Calculations on trigonal Al2Ni9Ge (0001) (P-3m1, trigonal) (18.3-Å-thick slab) with DFT-PBEsol (remark: doubtful) yield a magnetic moment of 0.00 μB/atom. Calculations on columbite titania (010) (11.0-Å-thick slab) with DFT-PBE (remark: doubtful: it includes the strain energy of another functional's geometry) yield an E_surf of 0.80 J/m². In experiments on TiO2 (rutile, P42/mnm), the mean surface energy is 2.2 J/m² (surface enthalpy). With r2SCAN+rVV10, we obtain for a neutral O interstitial in PtTe (R-3m) (28-atom cell, Pt-rich) an E_form of -0.38 eV. Calculations on substitutional Bi on the Hg site (site 1 of 2) in orthorhombic ordered Cd0.2Hg0.8Te (F222, orthorhombic) (1 of 12 replaced) with r2SCAN+rVV10 (remark: doubtful: it includes the strain energy of another functional's geometry) yield a substitution energy E_sub of 1.30 eV. With PET-MAD-S 1.6 (machine-learned potential), we obtain for orthorhombic ScNaKCsF6 (Pmmm, orthorhombic) a bulk modulus B0 of 41 GPa. With DFT (r2SCAN), we obtain for a neutral Si-on-Ru antisite in RuNiGeSi (P21) (32-atom cell) an average nearest-neighbor outward relaxation at the defect site of 0.002 angstrom and a maximum change in position of a host atom of 0.317 angstrom. With DFT (r2SCAN), we obtain for As substituting for S (next to 4 Cd) in Cd2ZnS3 (P3m1) (1 in 12) an a of 4.017 angstrom, a unit-cell parameter c of 10.13 angstrom, an average bond length at the dopant site (4 nearest neighbors) of 2.584 angstrom and a ΔV_atom/V_atom of 0.742 %. Calculations on trigonal Nb2Zr4CN5 (P3m1, trigonal) (long dopant–dopant distance) with SevenNet-l3i5 (machine-learned potential) yield a pair binding energy (negative = bound) of -0.792 eV. With DFT-PBEsol, we obtain for hexagonal TaSiC2 (P6_3mc, hexagonal) an elastic constant C33 of 414.6 GPa and an elastic constant C44 of 55.45 GPa. With DFT (LDA), we obtain for monoclinic NbAlN2Br2 (Pm, monoclinic) (remark: doubtful: it includes the strain energy of another functional's geometry) an enthalpy of formation of -1.14 eV per atom. With revTPSS, we obtain for a 2D sheet of monoclinic ordered W0.5Mo0.5Te2 (Cm, monoclinic) (3 layers thick) (remark: doubtful) an E_vac − E_VBM of 4.73 eV. With DFT-PBEsol, we obtain for monoclinic ZrHf2N2 (P2/m, monoclinic) an a of 5.556 angstrom, a b lattice parameter of 3.208 angstrom, a unit-cell parameter c of 7.973 angstrom, a ρ of 11.44 g cm⁻³, a mean nearest-neighbour (NN) spacing of 2.256 angstrom and a conventional-cell β of 103.4 degrees. With PBE+D3(BJ), we obtain for β-TiBr3 (P63/mcm) a near-Fermi-level density of states (DOS, window half-width ≈ 0.4 eV) of 0.546 states/eV per atom, a spin polarization P close to the Fermi level of 29.85 % and a largest on-site spin moment of 0.135 μ_B. With DFT (LDA), we obtain for rhombohedral ordered AlP0.5As0.5 (11-20) (R3m, rhombohedral) (9.9-Å-thick slab) an E_vac − E_VBM of 5.66 eV. With DFT (r2SCAN), we obtain for tetragonal VHfO4 (110) (I4_1md, tetragonal) (4.7-Å-thick slab) a largest on-site spin moment of 0.961 μ_B. Calculations on a neutral O vacancy (2-fold site) in hexagonal La2Si3O9 (P6_3/m, hexagonal) (28-atom cell, chemical potentials of the pure elements) with DFT (LDA) yield an E_form of 5.83 eV. Calculations on antiferrodistortive STO with DFT (LDA) (remark: doubtful: it includes the strain energy of another functional's geometry) yield an enthalpy of formation of -3.57 eV per atom. When SrTiO3 (Pm-3m) is measured, the formation enthalpy is -398.9 kcal/mol. Calculations on a sheet of WMoS4 (Cm) (2 layers) with HSE06@PBE yield a calculated E_gap of 1.78 eV. Experimentally, WMoS4 (alloy, P63/mmc) has a band gap of 2.2 eV (1 layer, 300 K, scanning tunnelling spectroscopy). With SevenNet-l3i5 (machine-learned potential), we obtain for AuCoAs2 (P-3m1) an enthalpy of formation of -0.15 eV per atom. Calculations on orthorhombic Ga3Sb2P (010) (Imm2, orthorhombic) (12.5-Å-thick slab) with DFT-PBEsol yield an E_vac − E_CBM of 4.30 eV. Calculations on monoclinic CrTi3CN3 (Cm, monoclinic) with PET-OMat-S (machine-learned potential) yield a volume of 9.5 Å^3/atom. Calculations on rhombohedral ordered LaIn0.5Ga0.5O3 (R-3, rhombohedral) with revPBE (remark: doubtful: the cell is unstable against strain in DFT) yield a bulk modulus B0 of 122 GPa. Calculations on rutile germania (100) (P4_2/mnm, tetragonal) (11.1-Å-thick slab) with revPBE+D3(BJ) yield an E_vac − E_CBM of 6.16 eV. With PET-MAD-S 1.6 (machine-learned potential), we obtain for a neutral Ag vacancy (site 1 of 4) in orthorhombic SnAg6Sb (Pmm2, orthorhombic) (32-atom cell, chemical potentials of the pure elements) an E_form of 0.34 eV. With DFT-PBE, we obtain for substitutional Zn on the Ag site in rhombohedral BiPbAg2Ca4 (R-3m, rhombohedral) (1 of 8 replaced) a substitution energy E_sub of 0.04 eV. Calculations on rock-salt lithium hydride with DFT-PBEsol yield a volume of 7.9 Å^3/atom. When LiH (Fm-3m) is measured, the volume is 8.16 Å³/atom (diffraction). With r2SCAN+D3(BJ), we obtain for SnZnSe2 (R3m) (remark: doubtful) a me* of 0.14 m₀. With DFT-PBEsol, we obtain for monoclinic PtIrSi2 (P2_1/m, monoclinic) a volume of 14.5 Å^3/atom. With DFT-PBE, we obtain for rhombohedral ordered Cd0.25Zn0.75O (R3m, rhombohedral) an a of 3.334 angstrom and a unit-cell parameter c of 33.34 angstrom. Calculations on a (11-20) slab of rhombohedral CdGeO3 (cadmium metagermanate) (R-3c, rhombohedral) (10.6-Å-thick slab) with LAK (remark: doubtful: it includes the strain energy of another functional's geometry) yield an E_surf of 0.79 J/m². With DFT (r2SCAN), we obtain for a 2D sheet of rhombohedral bismuth(III) telluride (1L nanosheet) an E_vac − E_CBM of 4.31 eV. As measured, Bi2Te3 (R-3m) has an electron affinity of 5.2 eV. With PBE+D3(BJ), we obtain for a 2D sheet of monoclinic MoW2S4Se2 (Cm, monoclinic) (1L nanosheet) an enthalpy of formation of -0.75 eV per atom.